First-principles data

[DFT (PBE)] SbBiSe2Te, isolated sheet: calculated band gap = 0.86 eV
[DFT-LDA] AlBN2 (space group Cm): calculated band gap = 2.49 eV
[HSEsol] CO2 (space group P6422): calculated band gap = 8.68 eV
[MS2] CuAsTe2 (space group P-4m2): calculated band gap = 0.00 eV
[rev-vdW-DF2] GeBi2Sb2Se7 (space group P3m1, no. 156), sheared by +1.5% between the [1-100] and [0001] axes (remark: doubtful: the gap is so narrow that the bands may be crossed or inverted): calculated band gap = 0.07 eV
[DFT (PBEsol)] Sb2Te2S, sheet: calculated band gap = 0.67 eV
[DFT (PBEsol)] In2PAs (space group P-4m2) (remark: doubtful: the gap is so narrow that the bands may be crossed or inverted): calculated band gap = 0.05 eV
[vdW-DF-C09] Ca2NbPbO6 (space group P4/mmm, no. 123): calculated band gap = 0.00 eV
[r2SCAN meta-GGA] Ti3Nb2VN6 (space group Amm2, no. 38): calculated band gap = 0.00 eV
[GW (G0W0@PBEsol)] zinc-blende Si0.5Ge0.5: calculated band gap = 0.97 eV; vs experiment: Si0.5Ge0.5 (alloy, amorphous): optical gap 1.45 eV (film, hydrogenated a-Si,Ge:H, about 50 at.% Ge, glow discharge, Tauc plot)
[DFT (PBE)] BaCdF2Cl2 (space group R-3m, no. 166): calculated band gap = 2.90 eV
[HSE06 hybrid DFT] 4H-SiC (space group P63mc): calculated band gap = 3.17 eV; vs experiment: band gap 3.26 eV (4H, 300 K)
[DFT-LDA] Na3LiS4 (space group P-3m1), +2.4% biaxial strain in the (0001) plane, other dimensions held: calculated band gap = 1.21 eV
[TPSS] BiSbSeTe2, isolated sheet: calculated band gap = 0.78 eV
[HSE06 hybrid DFT] ordered Hf0.5Zr0.5O2 (space group P-4m2, no. 115), at a pressure of 20 GPa: calculated band gap = 5.88 eV
[HSE06@PBE] ordered Mg0.5Cd0.5In2O4 (space group F-43m, no. 216), under uniaxial strain of -3% in the [110] direction: calculated band gap = 2.88 eV
[DFT-LDA] FePTe3, sheet, +2% uniaxial strain in its plane, at right angles to a shortest lattice vector (remark: doubtful: the gap is so narrow that the bands may be crossed or inverted): calculated band gap = 0.03 eV
[vdW-DF-cx] Li2PbSn (space group P4/mmm), -3% uniaxial strain along [110]: calculated band gap = 0.00 eV
[DFT (PBEsol)] CaGe2 (space group P63mc, no. 186), +3% equibiaxial strain in (0001): calculated band gap = 0.00 eV
[HSE06 hybrid DFT] rutile SnO2 (space group P42/mnm, no. 136), +1.5% strain along the [100] axis, no transverse cell relaxation: calculated band gap = 2.68 eV; vs experiment: unstrained SnO2 (P42/mnm): band gap 3.6 eV (bulk)
[SCAN] AgIn (space group P3m1, no. 156), under uniaxial strain of -0.8% in the [0001] direction: calculated band gap = 0.00 eV
[DFT (PBE)] Ba2TiSnO6 (space group Pmm2, no. 25), (010) biaxial strain, ε_∥ = +1%, ε_⊥ = 0: calculated band gap = 1.50 eV
[rVV10] CdSn5O6 (space group Cm), +1.5% uniaxial strain along [100], other dimensions held: calculated band gap = 0.28 eV
[HSE06 hybrid DFT] Si6GeSn5 (space group P3m1, no. 156): calculated band gap = 0.00 eV
[DFT (PBEsol)] Hf2Ti3VN6 (space group Cm), +1.5% uniaxial strain along [001], other dimensions held: calculated band gap = 0.00 eV
[PBE0@PBE] ordered Mg0.25Zn0.75O (space group Cm, no. 8), +1.5% equibiaxial strain in (001): calculated band gap = 3.64 eV; vs experiment: Mg0.25Zn0.75O (alloy, wurtzite, P63mc): band gap 3.8 eV (film, 300 K, optical absorption)
[r2SCAN meta-GGA] Ga2NSb (space group Cm, no. 8): calculated band gap = 0.00 eV
[DFT-LDA] V8CO (space group P4/mmm), at 6 GPa: calculated band gap = 0.00 eV
[HSE06@PBE] ordered Sn0.25Ge0.25Si0.5O2 (space group Cmm2, no. 35), -3% equibiaxial strain in (001): calculated band gap = 4.85 eV
[PBE+U] Cu2SrO2 (space group I41/amd, no. 141): calculated band gap = 2.24 eV; vs experiment: band gap 3.3 eV (tetragonal, direct)
[DFT (PBE)] HfSiO4 (space group P-421m), on the lattice of HfTiO4: calculated band gap = 2.73 eV; vs experiment: unstrained HfSiO4 (amorphous): band gap 6.0 eV
[DFT (PBEsol)] LaPtSb (space group F-43m, no. 216), using the HoPtSb cell parameters: calculated band gap = 0.77 eV